Relaxed structures from a DFT study of Sr on La's site in LaAlO3 (R-3c)

They can include metastable forms and reference structures, such as a clean host or a free molecule. Learned potentials proposed many of the starting structures, and made any amorphous part.

A periodic cell (Al16La15O48Sr, charge -1), relaxed in r2SCAN:
80
Lattice="-5.3688 3.0997 8.7405 -5.3688 -3.0997 -8.7405 0 -6.1993 8.7405" pbc="T T T"
Al -5.368 -3.101 -8.734
Sr -5.369 -3.1 -5.466
Al -8.041 -1.555 -4.378
O -5.214 -4.669 -3.257
O -6.803 -2.445 -3.252
O -4.082 -2.182 -3.249
Al -5.368 -3.102 -2.199
La -5.369 -6.199 -1.095
O -6.635 -4.016 -1.096
O -3.95 -3.745 -1.091
O -5.526 -1.558 -1.086
La -2.68 -1.554 -1.097
La -8.05 -1.548 -1.094
Al -5.365 -0.001 -0.004
O -5.215 -7.727 1.057
O -6.79 -5.554 1.085
O -4.105 -5.281 1.097
O -7.889 -3.097 1.087
La -5.369 -3.104 1.089
O -2.528 -3.102 1.079
O -9.453 -0.915 1.062
O -4.107 -0.916 1.093
O -1.434 -0.653 1.063
O -6.781 -0.637 1.089
Al -5.371 -6.212 2.186
Al -2.673 -1.55 2.186
Al -8.061 -1.544 2.186
O -6.661 -7.068 3.27
O -3.939 -6.829 3.274
La -8.046 -4.66 3.274
O -5.525 -4.651 3.278
La -2.678 -4.641 3.275
O -9.311 -2.48 3.271
O -3.956 -2.468 3.267
O -6.63 -2.199 3.271
O -1.291 -2.241 3.273
O -8.157 -0.007 3.28
La -5.377 0 3.275
O -2.859 -0.007 3.279
Al -5.368 -3.102 4.369
Al -0.004 -3.092 4.362
Al -8.059 1.539 4.363
La -5.37 -6.228 5.443
La -8.074 -1.541 5.444
La -2.663 -1.541 5.442
O -7.897 -6.193 5.461
O -2.519 -6.197 5.451
O -9.474 -4.014 5.457
O -4.109 -4.02 5.461
O -6.793 -3.726 5.464
O -1.421 -3.741 5.47
O -5.197 -1.548 5.454
O -6.782 0.64 5.465
O -4.104 0.917 5.461
Al -2.687 -4.654 6.553
Al -8.053 -4.648 6.554
Al -5.365 -0.004 6.552
O -9.319 -5.565 7.636
O -3.945 -5.574 7.641
O -6.628 -5.286 7.645
O -1.264 -5.294 7.639
La -5.367 -3.1 7.646
O -6.63 -0.924 7.641
O -3.945 -0.638 7.644
O -5.524 1.543 7.645
O -8.22 -3.106 7.65
O -2.85 -3.107 7.651
Al -8.053 -1.556 8.736
Al -2.686 -1.55 8.737
La -8.075 -4.667 9.847
La -2.663 -4.667 9.848
O -5.196 -4.647 9.825
O -6.794 -2.47 9.831
O -4.108 -2.176 9.834
La -5.368 0.022 9.848
Al -5.368 -3.102 10.921
O -6.631 -4.013 12.012
O -3.955 -3.742 12.018
O -5.526 -1.562 12.023
La -5.37 -3.103 14.199

A periodic cell (Al16La15O48Sr, charge +1), relaxed in r2SCAN with forces of up to 0.25 eV/Å left:
80
Lattice="-5.3688 3.0997 8.7405 -5.3688 -3.0997 -8.7405 0 -6.1993 8.7405" pbc="T T T"
Sr -5.563 -3.131 -5.536
Al -8.03 -1.559 -4.378
O -4.006 -2.312 -3.457
O -5.215 -4.684 -3.277
O -6.767 -2.452 -3.279
Al -5.419 -3.187 -2.203
O -5.422 -1.552 -1.214
La -5.377 -6.22 -1.094
O -6.65 -4.011 -1.113
O -3.956 -3.745 -1.124
La -8.043 -1.561 -1.135
La -2.62 -1.532 -1.057
Al -10.706 0.002 0.036
O -6.763 -5.573 1.044
O -7.846 -3.14 1.048
O -4.088 -0.899 1.042
O -5.199 -7.735 1.094
O -4.084 -5.294 1.074
La -5.324 -3.128 1.05
O -2.569 -3.099 1.072
O -1.415 -0.696 1.052
O -9.383 -0.838 1.159
O -6.782 -0.63 1.17
Al -8.062 -1.716 2.089
Al -5.362 -6.192 2.182
Al -2.692 -1.552 2.164
O -5.567 -4.555 3.203
O -9.345 -2.522 3.194
O -4.027 -2.393 3.228
O -2.835 0.003 3.246
O -6.665 -7.017 3.284
O -3.929 -6.712 3.327
La -8.067 -4.711 3.26
La -2.681 -4.565 3.264
O -1.34 -2.284 3.274
La -5.283 -0.003 3.274
O -6.756 -2.06 3.356
O -8.735 0.138 4.021
Al -2.565 -7.541 4.385
Al -5.382 -3.069 4.356
La -5.395 -6.15 5.41
O -9.414 -3.99 5.444
O -4.067 -3.987 5.401
La -2.677 -1.566 5.446
O -7.92 -6.213 5.476
O -2.492 -6.159 5.483
O -6.732 -3.799 5.474
O -1.375 -3.751 5.505
La -8.031 -1.643 5.543
O -5.226 -1.55 5.468
O -6.718 0.748 5.466
O -4.048 0.877 5.479
Al -8.035 -4.67 6.556
Al -2.67 -4.638 6.551
Al -5.351 0.007 6.553
O -9.328 -5.545 7.635
O -3.953 -5.535 7.605
O -2.842 -3.108 7.641
O -6.651 -0.881 7.63
O -6.646 -5.334 7.662
O -1.264 -5.313 7.673
O -8.169 -3.123 7.661
La -5.338 -3.095 7.656
O -3.955 -0.672 7.656
O -5.431 1.539 7.695
Al -5.342 -6.187 8.717
Al -2.677 -1.57 8.727
Al -8.045 -1.544 8.732
La -8.077 -4.618 9.765
O -5.177 -4.633 9.789
La -2.657 -4.645 9.823
O -6.758 -2.427 9.815
La -5.389 -0.009 9.84
O -4.076 -2.19 9.864
Al -5.369 -3.118 10.912
O -6.682 -4.123 11.894
O -3.988 -3.785 12.039
O -5.546 -1.623 12.067
Al -5.366 -0.001 13.1
La -5.306 -3.09 14.236

A periodic cell (Al16La15O48Sr, charge +1), relaxed in r2SCAN with forces of up to 0.23 eV/Å left:
80
Lattice="-5.3688 3.0997 8.7405 -5.3688 -3.0997 -8.7405 0 -6.1993 8.7405" pbc="T T T"
Sr -5.411 -3.222 -5.371
O -6.792 -2.407 -3.261
O -4.081 -2.205 -3.298
O -5.273 -4.689 -3.243
Al -5.373 -3.093 -2.214
La -5.363 -6.148 -1.169
O -6.663 -3.962 -1.096
O -3.961 -3.753 -1.122
La -8.035 -1.585 -1.108
La -2.717 -1.584 -1.134
O -5.473 -1.548 -1.111
Al -2.693 -4.636 -0.012
Al -5.341 -0.012 -0.031
O -6.753 -5.679 0.974
O -2.512 -3.032 1.028
O -9.435 -0.972 0.993
O -4.127 -5.211 1.111
O -7.877 -3.169 1.142
La -5.362 -3.035 1.072
O -4.049 -0.855 1.058
O -6.736 -0.706 1.068
O -1.333 -0.559 1.104
O -4.708 -7.624 1.878
Al -5.495 -5.987 2.202
Al -8.071 -1.558 2.184
Al -2.653 -1.515 2.17
O -4.041 -6.953 3.104
La -2.659 -4.559 3.241
O -3.983 -2.414 3.233
O -8.148 -0.009 3.237
O -6.719 -6.921 3.318
La -8.109 -4.64 3.309
O -5.526 -4.584 3.271
O -9.351 -2.454 3.277
O -1.333 -2.292 3.272
O -6.665 -2.194 3.305
La -5.357 -0.024 3.285
O -2.815 0.015 3.262
Al -5.383 -3.086 4.363
Al -0.02 -3.106 4.362
Al -8.016 1.453 4.362
O -2.628 -6.204 5.34
O -4.113 -3.996 5.426
La -8.07 -1.559 5.439
La -2.686 -1.532 5.438
O -6.774 0.631 5.444
O -4.099 0.85 5.443
O -8.029 -6.216 5.545
La -5.431 -6.209 5.482
O -9.479 -3.999 5.468
O -6.802 -3.772 5.465
O -1.414 -3.795 5.458
O -5.224 -1.568 5.466
Al -2.706 -4.639 6.528
Al -5.372 -0.023 6.537
Al -8.085 -4.642 6.577
O -3.952 -5.548 7.611
O -6.644 -5.33 7.628
La -5.366 -3.074 7.614
O -2.861 -3.08 7.593
O -6.646 -0.913 7.62
O -5.537 1.525 7.569
O -1.253 -5.271 7.707
O -8.193 -3.095 7.656
O -3.973 -0.643 7.673
O -9.392 -5.435 7.79
Al -5.366 2.928 8.643
Al -2.686 -1.569 8.726
La -7.869 -4.691 9.775
O -5.236 -4.652 9.806
La -2.761 -4.673 9.836
O -6.781 -2.414 9.841
O -4.083 -2.228 9.838
La -5.357 -0.031 9.839
Al -5.374 -3.099 10.922
O -6.668 -3.998 11.999
O -4.004 -3.773 12.031
O -5.497 -1.568 12.023
Al -2.692 -4.645 13.105
La -5.381 -3.12 14.149

A periodic cell (Al16La15O48Sr, charge +1), relaxed in r2SCAN with forces of up to 0.19 eV/Å left:
80
Lattice="-5.3688 3.0997 8.7405 -5.3688 -3.0997 -8.7405 0 -6.1993 8.7405" pbc="T T T"
Sr -5.313 -3.083 -5.438
Al -5.364 -6.183 -4.381
O -5.245 -4.655 -3.286
O -6.72 -2.378 -3.345
O -4.007 -2.252 -3.208
Al -5.395 -3.106 -2.229
O -6.774 -3.94 -1.213
La -5.378 -6.135 -1.115
La -7.978 -1.551 -1.097
O -5.515 -1.564 -1.093
La -2.875 -1.573 -1.15
O -4.071 -3.824 -1.041
Al -5.233 -9.079 0.019
Al -5.362 -0.001 -0.002
O -6.678 -5.467 0.976
O -2.517 -3.088 1.032
O -3.972 -0.837 1.008
O -1.215 -0.802 0.983
O -9.283 -0.726 1.001
O -5.162 -7.658 1.055
O -7.91 -3.076 1.063
La -5.39 -3.128 1.082
O -3.989 -5.293 1.207
O -6.63 -0.709 1.194
Al -5.353 -6.194 2.181
Al -2.738 -1.638 2.183
Al -8.044 -1.533 2.183
O -6.745 -7.032 3.143
O -9.406 -2.413 3.183
O -4.067 -2.449 3.152
La -5.367 -0.016 3.243
O -2.779 -0.034 3.202
La -8.022 -4.65 3.287
O -5.537 -4.678 3.295
La -2.696 -4.667 3.282
O -6.732 -2.303 3.339
O -1.379 -2.303 3.3
O -4.007 -6.885 3.351
O -8.07 -0.025 3.355
Al -8.019 -7.748 4.343
Al -5.366 -3.125 4.354
Al -8.04 1.547 4.387
O -7.864 -6.167 5.402
La -5.37 -6.207 5.419
O -4 -3.966 5.355
O -9.36 -3.92 5.383
La -8.097 -1.579 5.423
O -5.16 -1.566 5.375
La -2.621 -1.566 5.403
O -2.514 -6.187 5.465
O -1.321 -3.778 5.533
O -6.637 0.801 5.54
O -6.679 -3.768 5.576
O -4.038 0.897 5.618
Al -8.055 -4.664 6.544
Al -2.682 -4.635 6.548
Al -5.368 -0.173 6.453
O -9.447 -5.635 7.443
O -6.739 -0.932 7.488
O -4.056 -5.496 7.556
La -5.393 -3.145 7.634
O -2.904 -3.044 7.611
O -6.751 -5.377 7.734
O -8.256 -3.168 7.707
O -1.34 -5.25 7.758
O -4.135 -0.587 7.763
O -6.011 1.665 8.434
Al -8.051 -1.556 8.731
Al -2.699 -1.522 8.72
O -5.209 -4.644 9.814
La -2.689 -4.591 9.819
O -6.663 -2.392 9.764
La -8.01 -4.641 9.881
O -3.977 -2.263 9.923
La -5.329 -0.114 9.949
Al -5.35 -3.127 10.927
O -6.706 -3.969 11.949
O -5.493 -1.59 12.049
O -4.044 -3.856 12.083
La -5.374 -3.067 14.111

A periodic cell (Al16La15O48Sr, charge +1), relaxed in r2SCAN with forces of up to 0.16 eV/Å left:
80
Lattice="-5.3688 3.0997 8.7405 -5.3688 -3.0997 -8.7405 0 -6.1993 8.7405" pbc="T T T"
Sr -5.234 -3.07 -5.37
O -5.238 -4.673 -3.274
O -6.758 -2.414 -3.317
O -4.016 -2.223 -3.212
Al -5.373 -3.109 -2.214
O -6.696 -3.975 -1.153
La -2.723 -1.572 -1.167
La -5.348 -6.162 -1.105
O -4.009 -3.8 -1.065
La -8.014 -1.563 -1.133
O -5.529 -1.568 -1.109
Al -5.379 -0.018 -0.014
O -5.167 -7.685 0.984
O -6.728 -5.476 1.038
O -7.955 -3.07 1.038
O -2.416 -3.006 0.962
La -5.437 -3.134 1.068
O -4.128 -0.958 1.076
O -9.55 -0.857 1.082
O -6.818 -0.663 1.071
O -4.025 -5.236 1.18
O -1.771 -0.277 1.914
Al -5.356 -6.214 2.183
Al -2.805 -1.773 2.194
Al -8.099 -1.544 2.169
O -2.71 -0.028 3.115
O -6.691 -7.059 3.196
O -9.383 -2.452 3.216
O -4.045 -2.504 3.213
La -5.458 -0.019 3.243
O -3.967 -6.889 3.301
O -5.528 -4.691 3.318
La -2.671 -4.709 3.312
La -8.034 -4.636 3.28
O -1.423 -2.381 3.349
O -6.694 -2.266 3.263
O -8.095 -0.024 3.29
Al -7.986 -7.672 4.364
Al -5.371 -3.122 4.36
Al -8.037 1.533 4.365
O -7.88 -6.172 5.43
La -5.351 -6.21 5.438
O -9.387 -3.96 5.406
O -4.03 -3.986 5.432
La -8.066 -1.561 5.442
O -5.198 -1.553 5.402
O -6.708 0.693 5.434
O -4.016 0.826 5.389
O -2.514 -6.204 5.457
O -6.729 -3.738 5.512
La -2.644 -1.604 5.482
O -1.303 -3.848 5.59
Al -8.035 -4.642 6.536
Al -5.367 -0.029 6.527
Al -2.675 -4.685 6.577
O -9.337 -5.561 7.518
O -6.677 -0.949 7.545
O -4 -5.556 7.608
La -5.388 -3.111 7.616
O -2.823 -3.108 7.643
O -3.993 -0.677 7.639
O -6.668 -5.321 7.653
O -8.221 -3.132 7.684
O -5.556 1.534 7.727
O -1.372 -5.44 7.823
Al -10.596 -6.116 8.638
Al -8.037 -1.545 8.724
Al -2.688 -1.53 8.709
O -5.238 -4.658 9.823
La -8.037 -4.63 9.836
La -2.74 -4.479 9.786
O -6.732 -2.41 9.803
La -5.305 -0.058 9.834
O -4.058 -2.211 9.85
Al -5.369 -3.109 10.92
O -6.67 -3.982 11.977
O -3.98 -3.805 12.03
O -5.492 -1.597 12.044
Al -5.372 -0.012 13.104
La -5.352 -3.111 14.142

A periodic cell (Al40La39O120Sr, charge -1), relaxed in r2SCAN:
200
Lattice="-2.6844 -4.6495 13.1107 8.0532 7.7492 8.7405 -13.4219 1.5498 4.3702" pbc="T T T"
Al -0.001 0 0.011
La -5.364 0 3.278
O -2.862 -0.001 3.279
Sr 0 0 3.277
O -1.294 2.239 3.275
O 1.429 2.475 3.277
Al -8.054 1.549 4.37
Al -2.673 1.549 4.366
La -2.662 -1.537 5.446
La -0.002 3.076 5.445
O -6.79 0.633 5.46
O -1.438 0.656 5.495
O -9.467 0.908 5.459
O -4.108 0.916 5.463
O 1.286 0.921 5.498
O -7.888 3.098 5.464
La -5.363 3.095 5.461
O -2.533 3.104 5.467
O 2.848 3.103 5.459
Al 0 0 6.545
Al -10.745 0.009 6.56
Al -5.367 0.001 6.554
Al -2.684 4.65 6.555
Al 2.683 4.647 6.553
O -6.627 -0.918 7.647
O -9.31 -0.646 7.643
O -3.946 -0.634 7.648
La -2.679 1.547 7.64
La -8.07 1.55 7.648
O -5.532 1.55 7.649
O 1.423 3.733 7.648
O -6.628 4.017 7.648
O -1.262 4.013 7.648
O 4.107 4.012 7.643
O -1.262 -0.911 7.654
O -10.836 1.548 7.65
O -0.16 1.548 7.658
O -9.31 3.744 7.653
O -3.947 3.736 7.651
La 5.374 6.201 7.656
Al -8.054 -1.55 8.741
Al -2.684 -1.548 8.739
Al -10.745 3.09 8.737
Al -5.37 3.1 8.741
Al 0.001 3.099 8.74
O -1.423 -2.464 9.831
O -4.109 -2.18 9.832
La -10.759 0.014 9.815
O -7.888 0.002 9.831
La -5.366 0.004 9.83
O -2.523 0.004 9.833
La -0.003 -0.001 9.828
O -9.468 2.193 9.841
O -4.108 2.188 9.835
O 1.261 2.184 9.837
O -6.789 2.467 9.836
O -1.423 2.47 9.837
La -8.06 4.647 9.83
O 0.165 4.649 9.832
O -5.207 4.651 9.833
La -2.686 4.651 9.834
La 2.691 4.651 9.835
O -1.422 6.831 9.829
O 3.943 6.834 9.833
O 1.26 7.116 9.831
O 6.614 7.097 9.801
O -13.266 -0.022 9.865
Al -5.368 -3.099 10.926
Al 2.685 1.549 10.927
Al -8.053 1.551 10.927
Al -2.685 1.551 10.926
Al -5.37 6.2 10.927
Al -0.001 6.199 10.924
Al 5.38 6.202 10.929
O -3.947 -3.737 12.01
O -10.902 -1.552 12.02
La -8.053 -1.551 12.018
La -2.683 -1.555 12.026
La -13.424 -1.544 12.009
O -5.533 -1.55 12.019
O -0.165 -1.55 12.018
O -9.315 0.633 12.018
O -3.948 0.636 12.014
O 1.423 0.631 12.018
O -12.002 0.912 12.027
O -6.631 0.914 12.018
O -1.261 0.917 12.019
La -10.747 3.099 12.009
O -8.214 3.098 12.025
La -5.37 3.106 12.023
O -2.849 3.1 12.022
La 0 3.1 12.018
O 2.518 3.098 12.021
O -6.631 5.285 12.018
O -1.263 5.281 12.016
O 4.094 5.286 12.011
O -3.946 5.564 12.018
O 1.418 5.564 12.02
O -5.529 7.75 12.011
O -0.164 7.748 12.014
La -2.692 7.752 12.027
Al -10.739 -0.001 13.11
Al -5.369 0.001 13.111
Al 0 -0.003 13.112
Al -8.054 4.65 13.111
Al -2.687 4.651 13.113
Al 2.684 4.652 13.111
O -7.885 -3.098 14.2
La -5.346 -3.111 14.221
O -2.531 -3.075 14.168
O -9.476 -0.915 14.201
O -4.105 -0.902 14.197
O -12.159 -0.635 14.209
O -6.793 -0.631 14.206
O -1.421 -0.63 14.206
O -10.572 1.549 14.204
La -2.685 1.542 14.208
La -8.054 1.554 14.206
O -5.207 1.556 14.199
O 0.167 1.551 14.201
La 2.688 1.551 14.202
O -6.793 3.738 14.207
O -1.423 3.732 14.203
O 3.947 3.734 14.201
O -9.477 4.014 14.206
O -4.11 4.02 14.205
O 1.261 4.02 14.204
O -7.903 6.198 14.196
La -5.371 6.223 14.223
O -2.519 6.197 14.204
La -0.007 6.204 14.204
O 2.852 6.2 14.202
O -4.083 8.381 14.171
Al -13.424 -1.55 15.297
Al -8.054 -1.552 15.296
Al -2.688 -1.561 15.299
Al -5.368 3.1 15.297
Al 0.002 3.1 15.296
O -14.688 -2.464 16.379
O -9.321 -2.466 16.384
O -12.002 -2.185 16.391
O -6.643 -2.187 16.394
La -10.743 -0.004 16.393
O -8.221 0 16.388
La -5.36 -0.014 16.388
O -2.839 0.007 16.384
La -0.003 -0.007 16.388
O -6.63 2.181 16.387
O -1.255 2.185 16.39
O -9.315 2.465 16.389
O -3.942 2.463 16.387
O 1.427 2.467 16.386
O -5.524 4.639 16.397
O -0.159 4.646 16.391
O 5.206 4.65 16.389
La -8.044 4.665 16.388
La -2.687 4.654 16.387
La 2.69 4.652 16.383
O -3.939 6.821 16.387
O -6.663 7.058 16.388
Al -8.053 1.55 17.479
Al -2.682 1.548 17.48
Al 2.685 1.551 17.479
Al -5.373 6.21 17.478
La -13.442 -1.565 18.591
O -12.162 0.63 18.573
O -6.795 0.636 18.574
O -1.426 0.632 18.574
O -9.478 0.916 18.574
O -4.109 0.918 18.572
O 1.26 0.918 18.57
O -7.892 3.098 18.574
La -5.369 3.104 18.569
O -2.517 3.098 18.573
La 0.003 3.099 18.572
O 2.847 3.102 18.568
O -4.105 5.281 18.572
O 1.261 5.285 18.574
O -6.788 5.554 18.581
O -1.423 5.57 18.575
Al -10.739 -0.001 19.666
Al -8.052 4.651 19.666
Al -2.684 4.651 19.664
O -5.532 1.548 20.758
La -2.685 1.543 20.755
O -0.164 1.549 20.757
O -10.897 1.553 20.755
La -8.052 1.55 20.758
O -9.312 3.734 20.757
O -3.944 3.73 20.757
O 1.423 3.731 20.755
O -6.631 4.012 20.762
O -1.26 4.015 20.759
Al -5.368 3.099 21.851
Al 0.003 3.101 21.851
O -9.477 2.184 22.941
O -6.791 2.464 22.943
La -8.052 4.65 22.95
O -5.204 4.648 22.944
La -2.687 4.649 22.943

A periodic cell (Al40La39O120Sr, charge +1), relaxed in r2SCAN:
200
Lattice="-2.6844 -4.6495 13.1107 8.0532 7.7492 8.7405 -13.4219 1.5498 4.3702" pbc="T T T"
O -2.748 -0.007 3.126
O -1.315 2.266 3.221
Sr 0.039 0.005 3.312
O 1.41 2.471 3.316
Al -2.642 1.54 4.329
Al -8.031 1.552 4.371
O -6.711 0.661 5.401
O -1.386 0.67 5.436
O -4.034 0.846 5.435
O -2.519 3.107 5.441
La 0 3.071 5.439
La -2.651 -1.542 5.456
O -9.369 0.875 5.521
O 1.33 0.896 5.527
O -7.879 3.111 5.452
La -5.344 3.079 5.455
O 2.853 3.106 5.452
Al -5.354 -0.011 6.533
Al 0.004 -0.002 6.541
Al 2.649 4.628 6.54
Al -10.731 0.023 6.558
Al -2.687 4.645 6.558
O -6.674 -0.895 7.594
O -1.309 -0.895 7.597
O -5.516 1.536 7.623
La -2.674 1.54 7.618
O -3.968 3.717 7.588
O 1.383 3.742 7.615
O -9.331 3.763 7.617
La 5.161 6.177 7.589
O -9.357 -0.683 7.686
O -3.981 -0.654 7.671
O -10.812 1.549 7.669
La -8.054 1.538 7.651
O -0.166 1.541 7.655
O -6.647 3.979 7.669
O -1.296 3.999 7.677
O 4.053 3.97 7.665
Al -8.051 -1.543 8.742
Al -2.679 -1.533 8.73
Al -10.737 3.095 8.744
Al -5.35 3.08 8.715
Al 0.003 3.092 8.731
O 6.783 6.956 9.649
O -1.363 -2.423 9.783
La -10.746 0.015 9.815
O -7.877 0.016 9.817
La -5.364 0.005 9.815
O -2.51 0.011 9.826
La 0.013 0.001 9.822
O -9.411 2.241 9.816
O -4.065 2.197 9.785
O 1.302 2.209 9.806
La -8.08 4.616 9.826
O -5.154 4.64 9.766
La -2.629 4.626 9.807
La 2.657 4.614 9.838
O 0.156 4.653 9.826
O 3.998 6.835 9.784
O -1.392 6.859 9.804
O -4.062 -2.188 9.859
O -13.26 -0.017 9.851
O -6.734 2.456 9.873
O -1.382 2.458 9.865
O 1.307 7.091 9.868
Al -5.366 6.045 10.842
Al -5.358 -3.082 10.928
Al -8.051 1.551 10.927
Al -2.686 1.569 10.911
Al 5.308 6.104 10.949
Al 0.005 6.198 10.923
O -6.656 5.268 11.944
O -10.912 -1.566 12.042
La -13.411 -1.538 12.009
La -8.059 -1.543 12.003
O -5.541 -1.531 12.009
La -2.689 -1.475 11.999
O -9.361 0.643 11.962
O 1.38 0.619 11.968
O -3.993 0.68 11.97
O -1.307 0.908 12.049
La -10.738 3.085 12.017
O -8.21 3.087 12.044
La -5.379 3.06 12.03
O -2.875 3.139 11.999
La -0.004 3.1 12.026
O 2.506 3.079 12.036
O -1.324 5.318 11.975
O 4.035 5.293 11.989
La -2.606 7.749 12.038
O -0.141 7.745 12.016
La 2.69 7.748 12.008
O -3.948 -3.682 12.07
O -0.194 -1.584 12.059
O -12.048 0.881 12.065
O -6.678 0.893 12.059
O 1.372 5.531 12.051
O -4.056 5.64 12.097
O -6.019 7.861 12.765
Al -2.54 -4.437 13.132
Al -10.732 0 13.112
Al -5.368 0.01 13.107
Al 0 0.002 13.118
Al -8.046 4.647 13.112
Al 2.676 4.642 13.121
Al -2.689 4.664 13.114
O -4.055 -0.87 14.149
O -3.974 8.495 14.125
La -10.727 -3.091 14.194
O -7.881 -3.103 14.2
La -5.385 -3.029 14.189
O -2.476 -3.019 14.186
O -9.417 -0.885 14.161
O -6.73 -0.673 14.247
La -8.053 1.546 14.208
La 2.685 1.549 14.203
O -10.554 1.557 14.189
O -5.21 1.555 14.195
La -2.678 1.56 14.216
O 0.186 1.573 14.179
O 3.986 3.741 14.172
O -6.738 3.769 14.186
O -1.381 3.761 14.163
O -4.056 3.98 14.246
O -7.907 6.188 14.189
O -2.522 6.206 14.204
La 0.006 6.208 14.212
O 2.86 6.187 14.201
O -12.099 -0.633 14.277
O -1.374 -0.6 14.264
O -9.435 3.999 14.251
O 1.301 4.009 14.251
La -5.332 6.105 14.318
Al -13.414 -1.552 15.288
Al -8.053 -1.552 15.295
Al -2.67 -1.53 15.306
Al -10.738 3.088 15.297
Al -5.364 3.074 15.311
Al 0.007 3.1 15.291
O -14.745 -2.537 16.24
O -9.36 -2.446 16.334
O -1.288 2.196 16.35
O -3.986 6.846 16.341
O -12.057 -2.224 16.444
O -6.671 -2.234 16.409
La -10.735 -0.006 16.393
O -8.213 -0.015 16.401
La -5.356 -0.015 16.399
O -2.854 0.01 16.402
La 0.006 0.007 16.391
O -6.671 2.19 16.353
O -9.354 2.43 16.425
O -3.979 2.434 16.422
O 1.398 2.435 16.411
La -8.057 4.625 16.401
O -5.522 4.62 16.421
O -0.161 4.637 16.404
O 5.2 4.644 16.395
La -2.672 4.655 16.404
La 2.672 4.663 16.377
O -6.703 7.032 16.398
Al -8.047 1.541 17.481
Al -2.685 1.549 17.485
Al 2.693 1.563 17.491
Al -5.369 6.21 17.491
O -1.402 0.647 18.547
La -0.011 3.128 18.55
O -4.055 5.311 18.539
O 1.308 5.321 18.535
La -13.355 -1.539 18.634
O -12.105 0.681 18.567
O -6.758 0.66 18.559
O -9.429 0.909 18.621
O -4.084 0.928 18.634
O 1.283 0.901 18.596
O -7.879 3.1 18.573
La -5.359 3.108 18.576
O -2.501 3.109 18.558
O 2.839 3.12 18.573
O -6.744 5.541 18.624
O -1.372 5.553 18.627
Al -10.71 0.003 19.677
Al -8.05 4.648 19.662
Al -2.686 4.65 19.668
La -8.059 1.548 20.715
La -2.687 1.553 20.749
O -9.343 3.743 20.738
O -3.992 3.72 20.697
O 1.377 3.771 20.724
O -10.845 1.537 20.82
O -5.584 1.534 20.829
O -0.16 1.543 20.753
O -6.68 3.986 20.814
O -1.308 3.988 20.797
Al -5.373 3.115 21.872
Al -0.011 3.106 21.856
La -8.071 4.712 22.873
O -5.155 4.676 22.907
O -9.41 2.286 23.047
O -6.81 2.548 23.127

A periodic cell (Al16La15O48Sr, charge +1), relaxed in HSE06 with forces of up to 0.17 eV/Å left:
80
Lattice="-5.3688 3.0997 8.7405 -5.3688 -3.0997 -8.7405 0 -6.1993 8.7405" pbc="T T T"
Sr -5.313 -3.088 -5.442
Al -5.366 -6.186 -4.38
O -5.22 -4.656 -3.285
O -6.731 -2.388 -3.342
O -4.019 -2.228 -3.205
Al -5.4 -3.107 -2.232
O -6.771 -3.959 -1.218
La -5.382 -6.132 -1.116
La -7.992 -1.555 -1.101
O -5.514 -1.569 -1.087
La -2.886 -1.58 -1.149
O -4.07 -3.813 -1.041
O -5.127 -7.647 1.047
O -6.686 -5.481 0.971
O -2.503 -3.09 1.032
O -3.976 -0.854 1.003
O -1.206 -0.807 0.965
O -9.269 -0.731 0.989
O -7.89 -3.074 1.059
La -5.397 -3.133 1.092
O -3.999 -5.266 1.213
O -6.626 -0.688 1.21
Al -5.355 -6.19 2.18
Al -2.746 -1.645 2.189
Al -8.042 -1.533 2.184
O -6.746 -7.049 3.129
O -4.071 -2.477 3.141
O -9.403 -2.438 3.173
La -5.368 -0.016 3.241
O -2.811 -0.038 3.207
O -5.564 -4.683 3.304
La -2.704 -4.668 3.283
La -8.025 -4.648 3.288
O -6.729 -2.289 3.35
O -1.383 -2.3 3.308
O -4.001 -6.866 3.355
O -8.079 -0.03 3.365
Al -8.022 -7.749 4.339
Al -5.367 -3.126 4.358
Al -8.039 1.549 4.386
O -7.842 -6.158 5.39
La -5.368 -6.202 5.405
O -4.006 -3.99 5.352
O -9.361 -3.935 5.372
La -8.089 -1.582 5.423
O -5.126 -1.559 5.367
La -2.61 -1.568 5.402
O -2.494 -6.184 5.463
O -1.324 -3.759 5.543
O -6.646 0.785 5.543
O -6.684 -3.747 5.588
O -4.049 0.923 5.621
Al -8.056 -4.662 6.543
Al -5.359 -0.172 6.452
Al -2.679 -4.637 6.552
O -9.445 -5.655 7.422
O -4.056 -5.518 7.543
O -6.729 -0.953 7.481
La -5.397 -3.146 7.638
O -2.927 -3.051 7.618
O -6.751 -5.366 7.739
O -8.274 -3.172 7.713
O -1.333 -5.229 7.773
O -4.134 -0.569 7.774
O -6.022 1.676 8.471
Al -5.364 -6.198 8.74
Al -8.053 -1.556 8.729
Al -2.705 -1.523 8.719
Al -10.588 -5.974 8.756
O -5.188 -4.637 9.808
La -2.692 -4.58 9.813
O -6.669 -2.401 9.76
La -7.997 -4.641 9.883
O -3.977 -2.247 9.938
La -5.337 -0.108 9.943
Al -5.353 -3.124 10.925
O -6.696 -3.994 11.942
O -4.041 -3.833 12.086
O -5.518 -1.593 12.051
La -5.374 -3.071 14.107
